DFT results

chalcopyrite silver gallium diselenide(110) slab, 8.4 Å film; PBEsol+D3; ionization energy: 5.71 eV
Cd₂AsCl(112̄0) slab in P3m1, #156, 4.4 Å film; PBEsol+D3(BJ); ionization energy: 5.52 eV
chalcopyrite lithium selenogallate(110) slab, 8.3 Å film; DFT (r2SCAN); ionization energy: 6.31 eV
silicon-I(111) slab, 15.8 Å film, hydrogen-capped; DFT (r2SCAN); ionization energy: 4.90 eV
ordered AlP₀.₅As₀.₅(112̄0) slab in R3m, #160, 6.0 Å film; DFT (PBE); ionization energy: 5.44 eV
Sc₄YN₅(001) slab in I4/m, #87, 4.6 Å film; DFT (PBEsol); ionization energy: 3.21 eV
hafnium dioxide(100) slab in P4₂/nmc, #137, 10.8 Å film; HSE06@PBE; ionization energy: 7.06 eV
antimony(III) selenide, nanosheet; optB88-vdW; ionization energy: 5.70 eV
germanium monoselenide, nanosheet; PBEsol+SOC; ionization energy: 4.60 eV
zincblende silicon carbide(110) slab, 12.3 Å film, hydrogen-capped; HSE06+D3(BJ); ionization energy: 5.72 eV
3R-molybdenum(IV) sulfide in R3m, #160, nanosheet, 1 layer; DFT-LDA; ionization energy: 6.16 eV; vs measured: MoS2 (2H monolayer, P63/mmc): ionisation energy = 6.02 eV (monolayer, UPS)
TaLi₂SbO₆(112̄0) slab in R3̄, #148, 5.2 Å film; DFT (PBE); ionization energy: 6.62 eV
cubic indium(III) nitride(110) slab, 5.3 Å film; DFT (r2SCAN); ionization energy: 5.27 eV
TaVO5 in Pmn21, (100) surface, 3.8 Å film; DFT (PBE); ionization energy: 6.95 eV
Cd₂SrAs₂(101̄1) slab in P3̄m1, #164, 3.4 Å film; DFT (PBEsol); ionization energy: 3.96 eV
Cu₂NI(100) slab in C2, #5, 4.7 Å film; RPBE; ionization energy: 5.34 eV
ordered In₀.₅Ga₀.₅N, (112̄0)-cut slab, about 8 Å thick (on the ordered crystal's own axes), with Al for the outermost In; DFT-LDA; ionization energy: 5.76 eV
TiO2 in P3121, (10-11) surface, 3.9 Å film; DFT (PBE); ionization energy: 7.42 eV; vs measured: TiO2 (anatase, I41/amd): ionisation energy = 7.3 eV (valence band maximum relative to vacuum)
ordered In₀.₇₅Al₀.₂₅As(010) slab in Cm, #8, 4.2 Å film; DFT-LDA; ionization energy: 5.40 eV
ordered In₀.₅Ga₀.₅Se in R3m, #160, nanosheet, 2 layers; r2SCAN+rVV10 (remark: doubtful); ionization energy: 5.62 eV
CdTiBr6, sheet; DFT (r2SCAN); ionization energy: 7.35 eV
Ge2SSe in Pmc21, sheet, 1 layer; optB86b-vdW; ionization energy: 4.88 eV; vs measured: Ge2SSe (alloy, Pnma): ionisation energy = 5.6 eV (XPS)
cesium monoxide(112̄0) slab in R3̄m, #166, 4.3 Å film; DFT (PBE); ionization energy: 2.09 eV
ordered PbS₀.₅Se₀.₅(112̄0) slab in R3̄m, #166, 8.6 Å film; DFT-LDA; ionization energy: 4.94 eV